DFT results

HSE06 gives KAuICl in R3m a calculated VBM–CBM gap of 4.25 eV.
sX-LDA predicts that indium bismuthide in P4/nmm has a calculated VBM–CBM gap of 0.00 eV.
HISS predicts that Sn2CdPbSe4 in P2/m (+1.5% [100] uniaxial strain) has a calculated VBM–CBM gap of 0.00 eV.
evGW0@r2SCAN predicts that ordered Al1.5Ga0.5Te3 in P1 has a calculated VBM–CBM gap of 1.53 eV.
r²SCAN gives ordered Cd0.25Zn0.75S0.75Te0.25 in Cm (+3% [100] uniaxial strain) a calculated VBM–CBM gap of 0.60 eV.
HSE06+D3(BJ) predicts that AlAuS2 in Pccm has a calculated VBM–CBM gap of 2.15 eV.
rev-vdW-DF2 gives double perovskite TaScBa2O6 in Fm-3m a calculated VBM–CBM gap of 3.13 eV. Experimentally, it has a band gap of 4.66 eV (powder, diffuse reflectance).
RS-DDH gives BiSbSTe2 in Cm a calculated VBM–CBM gap of 0.62 eV.
HSE06 predicts that FeRh3Al2 in P4/mmm has a calculated VBM–CBM gap of 0.00 eV.
GGA-PBEsol predicts that Zn2SrP2 in P-3m1 (at p = 3 GPa) has a calculated VBM–CBM gap of 0.66 eV. When Zn2SrP2 (P-3m1) at ambient pressure is measured, the band gap is 1.7 eV (powder, diffuse reflectance).
LDA predicts that LiNaSeO4 in I-4 has a calculated VBM–CBM gap of 4.10 eV.
HSE06 predicts that Al2NiPt3Y2 in P3m1 has a calculated VBM–CBM gap of 0.00 eV.
HSE06 predicts that Co2HfSi2 in I4/mmm (-1.5% biaxial strain in the (100) plane) has a calculated VBM–CBM gap of 0.00 eV.
GGA-PBEsol predicts that Cd6SSe4Te in P3m1 has a calculated VBM–CBM gap of 0.00 eV.
HSE06 predicts that HfWSe2Te2 in P-6m2 (on the lattice of VWSe2Te2) has a calculated VBM–CBM gap of 0.00 eV.
DD-RSH-CAM predicts that ordered KSbS0.5TeSe0.5 in P1 has a calculated VBM–CBM gap of 1.89 eV.